W2MoO9 (Cmmm) by LDA -> calculated band gap 0.21 eV
Zr2HfSnTe8, sheet, +1.6% biaxial strain in its plane by r2SCAN -> work function 5.48 eV
MgZnHgTe3 (C2221) by PBEsol -> density 5.859 g/cm³, mean distance to the nearest neighbour 2.716 Å, lattice constant a 6.286 Å, lattice constant b 19.25 Å, lattice constant c 6.305 Å
SnS, sheet, +1.5% biaxial strain in its plane by PBE -> ionization energy 4.79 eV
HfSi2O6 (C222) by AM05 (remark: doubtful) -> hole mass (harmonic mean over directions) 1.963 m_e
Zn2SnGeO6 (R3), (0001) in-plane biaxial strain of -0.75% by PBE -> lattice constant a 5.176 Å, lattice constant c 13.85 Å, density 6.483 g/cm³, mean distance to the nearest neighbour 1.958 Å, shortest distance from Zn to its first shell of neighbours 1.991 Å, longest distance from Zn to its first shell of neighbours 2.008 Å
α-CaF2 by HSE06@PBE -> calculated band gap 9.49 eV; vs expt.: band gap = 11.8 eV
LaScGaN3 (I4mm), lattice fixed to that of YScGaN3 by PBEsol -> calculated smallest direct gap 0.190 eV